formula; symmetry; case; theory; result; experiment
Cs2TlVSe4; I-42m; -; GW (G0W0 from r2SCAN); computed min. direct gap 3.203 eV; -
CsMg2Cd2P3; P4mm; in the unit cell of CsMg2Cd2As3; AK13; computed min. direct gap 1.656 eV; -
Ba2BiTaO6; C2/m; +3% biaxial strain in the (100) plane; PBEsol; computed min. direct gap 2.349 eV; Ba2BiTaO6 (R-3): band gap = 3.2 eV (film, 40 nm, optical absorption)
AgAlO2; I-42d; -; HSE06; computed min. direct gap 2.640 eV; -
Pb3Sn3Se2Te4; C2/m; +3% isotropic strain within the (010) plane; HSE06; computed min. direct gap 0.579 eV; -
LiO; P-6m2; +3% shear deformation between [0001] and [11-20]; r2SCAN; computed min. direct gap 2.822 eV; unstrained LiO (P63/mmc): optical gap = 3.0 eV (powder, 295 K, UV/Vis diffuse reflectance)
GaAl3As2PSb; Pm; -1% biaxial strain in the (001) plane; HSE06; "computed min. direct gap 0.926 eV; strain-induced change in total energy 2.412 meV per atom; mean in-plane normal stress in the tension-positive convention -1.645 GPa"; -
ordered RbNa0.5Li0.5Se; P-4m2; in the unit cell of Rb2NaLiS2; GW (G0W0 from HSE06); computed min. direct gap 4.764 eV; -